Crystal	Space group	System	Theory	Cell volume per atom [Å³ per atom]	observed
LaB6	Pm-3m	-1.5% uniaxial strain along [001]	r²SCAN	10.1	unstrained LaB6 (Pm-3m): volume 10.26 Å³/atom (diffraction)
Si₃C	P4̄m2, #115	+1.2% biaxial strain in the (001) plane	Tersoff (force field)	14.5	-
hcp Hf	P63/mmc	-	r²SCAN	22.2	volume 22.38 Å³/atom (diffraction)
Sr₂BiTaO₆	I4/m, #87	-	PBE	15.2	-
TiVW₂N₂	C222₁, #20	-3% biaxial strain in the (001) plane	LDA	10.7	-
SiO₂	Ima2, #46	-	non-SCC DFTB (tight binding)	16.8	SiO2 (P3221): volume 12.57 Å³/atom (diffraction)
ordered Si₀.₅Ge₀.₅	Cm, #8	-	CHGNet 0.3.0 (machine-learned potential)	22.1	-
melonite (NiTe₂)	-	-	PBE+D3(BJ)	21.8	volume 22.94 Å³/atom (diffraction)
Au3Si	Fm-3m	-	r²SCAN	17.3	-
ordered GeS₀.₄Se₀.₆	R3̄m, #166	-	PBE	21.6	-
ScPb₂BiS₆	Fm3̄m, #225	-	PET-MAD-S 1.6 (machine-learned potential)	25.6	-
TiVGe₂Si₂	F222, #22	-	PBE	14.4	-
Lu₃Mn₂CoSn₆	Cmmm, #65	-	PBE	21.1	-
In₂AlN₂Sb	P3m1, #156	-	r²SCAN	19.1	-
Pu2C3-type Lu₂C₃	-	-	PET-OMat-S (machine-learned potential)	12.8	-
ordered Sn₀.₇Si₀.₃	Imm2, #44	-2% biaxial strain in the (001) plane	PBEsol	23.6	-
InGaAlAs3	Cm	Cm order with 57% unlike pairs	LDA	23.9	-
AlTaO4	P-4m2	-	LDA	9.5	AlTaO4 (C2/m): volume 11.73 Å³/atom (diffraction)
zincblende HgSe	-	+0.75% biaxial strain in the (001) plane	r2SCAN+SOC	29.3	unstrained HgSe (F-43m): volume 28.07 Å³/atom (diffraction)
AgNiAu₂	Pmm2, #25	at 16 GPa	PBEsol	14.2	-
Hf₂N	P4₂/mnm, #136	-	PET-OMat-S (machine-learned potential)	15.5	-
SnSi5C6	P3m1	+3% uniaxial strain along [0001]	PBEsol	11.5	-
ordered SrZr₀.₅Ti₀.₅O₃	Fm3̄m, #225	-	TPSS	13.2	-
ordered Ba₀.₅Sr₀.₅RuO₃	Imm2, #44	-	MACE-MPA-0 (machine-learned potential)	13.0	-